Simulation summary

We ran TM on V6PdGa (Pm-3) (remark: doubtful: the cell isn't fully relaxed) and found that its average DOS within approximately ±0.2 eV of the Fermi level is 1.583 states/eV per atom, its degree of spin polarisation around E_F is 10.27 % and its largest atomic spin magnetic moment is 0.116 Bohr magnetons.
When monoclinic Ba2BiTaO6 (uniaxial strain ε = -1.5% along [010]) is calculated with GLLB-SC, the CBM effective mass is 0.58 m₀.
Experimentally, CuSO4 (Pnma) has a formation enthalpy of -184 kcal/mol (298 K, anhydrous crystalline). We ran r2SCAN meta-GGA on CuSO4 (C2/c) and found that its ΔE_f is -1.25 eV/atom.
We ran r2SCAN meta-GGA on InFeIr2 (Fm-3m) and found that its average DOS within approximately ±0.4 eV of the Fermi level is 0.673 states/eV per atom, its degree of spin polarisation around E_F is -52.09 % and its largest atomic spin magnetic moment is 3.388 Bohr magnetons.
We ran HSE06 hybrid DFT on IrCoAl2 (P4/mmm) ((001) plane strained biaxially by +1%) and found that its calculated VBM–CBM gap is 0.00 eV.
We ran DFT (PBEsol) on V4CrCo3 (P4/mmm) and found that its magnetic moment per atom is 0.57 μ_B/atom.
We ran mBEEF on MgLaPd4In2 (R-3m) and found that its calculated VBM–CBM gap is 0.00 eV.
When V3Ta2Al (P4/mmm) is calculated with TM, the calculated VBM–CBM gap is 0.00 eV.
We ran r2SCAN meta-GGA on Na6O2ClBr (Cmmm) and found that its mean atomic volume is 18.2 Å^3/atom.
When Y2CuAgSe4 (C2/m) (C2/m ordered phase, 100% dissimilar pairs) is calculated with DFT (PBEsol), the hole effective mass (harmonic mean over directions) is 0.328 m₀ and the energy relative to the Pm ordering is 2.163 meV per atom.
When IrCo5 (P-62m) is calculated with HSE06 hybrid DFT (remark: doubtful: it relaxed to a cell whose proportions differ from the given one's by over 8%), the average DOS within approximately ±0.2 eV of the Fermi level is 0.448 states/eV per atom, the degree of spin polarisation around E_F is -45.41 % and the largest atomic spin magnetic moment is 2.123 Bohr magnetons.
When TaFeAs (P-62m) is calculated with DFT (PBEsol), the bulk modulus B is 242 GPa.
We ran DFT-LDA on MgTa2O6 (P42/mnm) ((001) plane strained biaxially by -3%) and found that its CBM effective mass is 1.26 m₀.
We ran r2SCAN+rVV10 on NiSeO3 (Pnma) ((001) plane strained biaxially by -1.5%) (remark: not the ground state) and found that its magnetic moment per atom is 0.40 μ_B/atom.
When HfGeN2O (Cc) ((001) plane strained biaxially by -1.5%) is calculated with GW (G0W0 from r2SCAN), the calculated E_g^dir is 4.935 eV.
When Hf2TiCrN4 (Imma) (Imma ordered phase, 62% dissimilar pairs) is calculated with DFT (PBEsol), the ΔE_f is -1.56 eV/atom.
When TaCuSi (P63/mmc) (at the lattice parameters of HfCuSi) is calculated with optB86b-vdW, the average DOS within approximately ±0.2 eV of the Fermi level is 0.395 states/eV per atom.
When ordered Ta0.5Nb0.5C (C2/m) (R-3m-ordered) is calculated with DFT (PBEsol), the calculated VBM–CBM gap is 0.00 eV.
When RuIr3O8 (Immm) is calculated with vdW-DF, the average DOS within approximately ±0.4 eV of the Fermi level is 0.515 states/eV per atom.
We ran GW (G0W0 from HSE06) on Li3LaAs2 (P-3m1) and found that its calculated VBM–CBM gap is 0.93 eV.
When Hf8SiC3 (R-3m) is calculated with r2SCAN+rVV10, the ΔE_f is -0.59 eV/atom.
As measured, unstrained FeSi2 (P4/mmm) has a volume of 12.47 Å³/atom (diffraction). When CaF2-type FeSi2 ((111) plane strained biaxially by +1.5%) is calculated with DFT (PBEsol), the mean atomic volume is 13.0 Å^3/atom.
When BeMn3Te4 (P-4m2) is calculated with r2SCAN meta-GGA (remark: not the ground state), the magnetic moment per atom is 1.88 μ_B/atom.
We ran DFT (PBEsol) on Cs2InSb (P21/m) (uniaxial strain ε = -0.5% along [010]) and found that its mean atomic volume is 47.0 Å^3/atom.
When Sr2SI2 (R-3m) is calculated with DFT-LDA, the CBM effective mass is 0.68 m₀.
When FeIn2 (Fddd) is calculated with optB88-vdW (remark: not the ground state), the average DOS within approximately ±0.2 eV of the Fermi level is 0.908 states/eV per atom, the degree of spin polarisation around E_F is -52.11 % and the largest atomic spin magnetic moment is 2.146 Bohr magnetons.
When La2NiSn (Pnma) is calculated with BEEF-vdW, the ΔE_f is -0.62 eV/atom.
We ran r2SCAN meta-GGA on Mg2Pd6B (Fm-3m) (uniaxial strain ε = +3% along [110]) and found that its average DOS within approximately ±0.2 eV of the Fermi level is 0.287 states/eV per atom, its strain energy E_s is 5.678 meV per atom and its axial stress under uniaxial loading (tensile positive) is 3.981 GPa.
We ran r2SCAN+SOC on Ca2ZrPt7P3 (I-4m2) and found that its average DOS within approximately ±0.4 eV of the Fermi level is 0.335 states/eV per atom.
We ran r2SCAN meta-GGA on HgCdSSe (P3m1) and found that its mass density is 6.389 g cm⁻³, its mean NN distance is 2.596 Å, its lattice parameter a is 4.272 Å, its length of lattice vector c is 13.94 Å and its average distance from the Cd site to its 4 nearest neighbors is 2.630 Å.
When MgNb2S4 (Pnnm) is calculated with PET-OMat-S (machine-learned potential), the bulk modulus B is 83 GPa.
We ran optB88-vdW on AlBNP (P3m1) and found that its average DOS within approximately ±0.4 eV of the Fermi level is 0.147 states/eV per atom.